DFT results

When HoRh (Pm-3m) is measured, the formation enthalpy is -174 kJ/mol (298 K, high temperature calorimetry).
Task: estimate the r²SCAN+D3 result for CsCl-type HoRh.
Answer: E$_{f}$ -0.98 eV/atom

Q: What does r²SCAN+D3 give for 2H-WSe$_{2}$ (remark: the highest polar mode's)?
A: The TO phonon frequency at Γ is 309 cm^-1.

In the lab, Ca2Ta2O7 (Fd-3m) shows a volume of 12.67 Å³/atom (diffraction).
Task: estimate the PBEsol result for Ca2Ta2O7 (C2).
Answer: cell volume per atom 12.8 A^3/atom

Q: What does r²SCAN+D4 give for trirutile-type MgTa$_{2}$O$_{6}$?
A: The E$_{f}$ is -3.18 eV/atom.

Task: estimate the RPBE result for BaEu$_{2}$ZnO$_{5}$ (Pnma, no. 62).
Answer: Eu spin moment 6.06 μB

Q: What does B3LYP give for wolframite-type MgWO4 (P2/c)?
A: The elastic constant C$_{33}$ is 288 GPa, the elastic constant C$_{44}$ is 69.4 GPa and the elastic constant C$_{66}$ is 32.1 GPa.

Q: What does r²SCAN+D3 give for OsO$_{4}$ (C2/c, no. 15)?
A: The cell parameter a is 9.250 angstrom, the b is 4.384 angstrom, the lattice constant c is 8.419 angstrom and the lattice angle β is 116.58 deg.

When NiF2 (P42/mnm) is measured, the ordered moment is 2 μB (rutile, for Ni).
Task: estimate the revTPSS result for rutile NiF$_{2}$.
Answer: Ni spin moment 1.65 μB

As measured, ScAu (Pm-3m) has a volume of 19.14 Å³/atom (diffraction).
Q: What does PBEsol give for ScAu (Pm-3m)?
A: The cell volume per atom is 18.9 A^3/atom.

Task: estimate the BLYP result for stannite-type Cu$_{2}$ZnSnSe$_{4}$ (remark: the same as without the splitting, since it is a metal in BLYP).
Answer: highest Γ-point phonon frequency including LO-TO splitting 198 cm^-1

In experiments on La2O3 (C-form, Ia-3), the optical gap is 5.6 eV (film, onset of strong absorption, UV absorption edge).
Task: estimate the MS2 result for cubic La$_{2}$O$_{3}$.
Answer: calculated band gap 3.72 eV

Q: What does HSEsol give for pyrope (Mg$_{3}$Al$_{2}$Si$_{3}$O$_{12}$) (remark: the highest polar mode's)?
A: The TO phonon frequency at Γ is 996 cm^-1.

Q: What does B3LYP give for Sr2SnS3F2 (Pnma)?
A: The calculated minimum vertical gap between the valence and conduction bands is 3.45 eV.

As measured, Na2Te (Fm-3m) has a volume of 32.42 Å³/atom (diffraction).
Task: estimate the r²SCAN+D4 result for Na$_{2}$Te (Fm$\bar{3}$m, no. 225).
Answer: cell volume per atom 31.9 A^3/atom

Experimentally, KBO2 (R-3c) has a volume of 14.37 Å³/atom (diffraction).
Task: estimate the r²SCAN result for KBO$_{2}$ (R$\bar{3}$c, no. 167).
Answer: cell volume per atom 14.1 A^3/atom

As measured, MgO (Fm-3m) has a zone-centre TO phonon of 398 cm⁻¹ (table mostly at 300 K).
Task: estimate the BLYP result for rock-salt MgO.
Answer: TO phonon frequency at Γ 346 cm^-1

Experimentally, Ag2MoI4O14 (C2/c) has a volume of 14.80 Å³/atom (293 K, diffraction).
Task: estimate the MS2 result for Ag$_{2}$MoI$_{4}$O$_{14}$ (C2/c, no. 15).
Answer: cell volume per atom 14.6 A^3/atom

When NiSO4·H2O (C2/c) is measured, a = 6.829, b = 7.605, c = 7.463 Å (monoclinic kieserite type (alpha), single crystal, 293 K, C2/c setting, single-crystal XRD, on the paper's own axes).
Task: estimate the RPBE result for NiSO$_{4}$·H$_{2}$O (C2/c, no. 15).
Answer: cell parameter a 6.885 angstrom, b 7.950 angstrom, lattice constant c 7.654 angstrom and lattice angle β 115.37 deg

Experimentally, VCl2 (P-3m1) has a = 3.601, c = 5.835 Å (CdI2 type).
Task: estimate the vdW-DF2 result for CdI2-type VCl$_{2}$ (P$\bar{3}$m1, no. 164).
Answer: cell parameter a 3.681 angstrom and lattice constant c 5.886 angstrom

Experimentally, KCoF3 (Pm-3m) has a highest zone-centre phonon of 422.9 cm⁻¹ (infrared reflectivity fit).
Q: What does r²SCAN give for perovskite KCoF$_{3}$ (remark: without LO-TO splitting)?
A: The maximum zone-center phonon frequency (no LO-TO splitting) is 438 cm^-1.

In the lab, Zn2GeO4 (R-3) shows a band gap of 4.68 eV.
Task: estimate the LC-ωPBE result for willemite-type Zn$_{2}$GeO$_{4}$ (geometry optimized with r2SCAN).
Answer: calculated band gap 9.56 eV

When NdPt2 (Fd-3m) is measured, the formation enthalpy is -293.8 kJ/mol (powder, direct synthesis calorimetry).
Q: What does MACE-MPA-0 (a learned potential that was trained on PBE), at its own relaxed structure and not DFT's give for NdPt$_{2}$ (Fd$\bar{3}$m, no. 227)?
A: The E$_{f}$ is -1.06 eV/atom.

In experiments on CeO2 (Fm-3m), the volume is 13.18 Å³/atom (298 K, diffraction).
Q: What does r²SCAN0 give for ceria (CeO$_{2}$) (Fm$\bar{3}$m, no. 225)?
A: The cell volume per atom is 13.0 A^3/atom.

Task: estimate the MS2 result for RbH$_{2}$PO$_{4}$ (I$\bar{4}$2d, no. 122).
Answer: calculated band gap 5.93 eV

In experiments on ZnGa2O4 (Fd-3m), the static permittivity is 11.3 (single crystal, capacitance).
Q: What does r²SCAN0 give for spinel ZnGa2O4 (Fd-3m)?
A: The ε(0) is 9.8.

In the lab, SnTe (Fm-3m) shows a formation enthalpy of -60.6 kJ/mol, or -0.314 eV per atom (give or take 0.043, at 298 K, by mass spectrometry of the vapour).
Q: What does SCAN give for rock-salt SnTe?
A: The E$_{f}$ is -0.20 eV/atom.

In experiments on FePS3 (C2/m), the volume is 19.73 Å³/atom (diffraction).
Task: estimate the B3LYP result for FePS3 (C2/m) (remark: it relaxed far from the starting structure).
Answer: cell volume per atom 35.4 A^3/atom

In the lab, Os (P63/mmc) shows a Debye temperature of 467 K (compiled low-temperature limit).
Task: estimate the HSEsol result for Os (P6$_{3}$/mmc, no. 194).
Answer: θ$_{D}$ 511 K

In the lab, LaC2 (I4/mmm) shows a = 3.94, c = 6.572 Å (body-centred tetragonal).
Q: What does BEEF-vdW give for tetragonal LaC2 (I4/mmm)?
A: The cell parameter a is 3.970 angstrom and the lattice constant c is 6.594 angstrom.

Q: What does BEEF-vdW give for zircon-type LuVO$_{4}$?
A: The E$_{f}$ is -3.01 eV/atom.

Experiment gives NaF (Fm-3m) a volume of 12.44 Å³/atom (303 K, diffraction).
Q: What does r²SCAN+D4 give for villiaumite (NaF)?
A: The cell volume per atom is 12.1 A^3/atom.

When TmAs (Fm-3m) is measured, the volume is 23.28 Å³/atom (diffraction).
Q: What does HSEsol give for NaCl-type TmAs?
A: The cell volume per atom is 22.7 A^3/atom.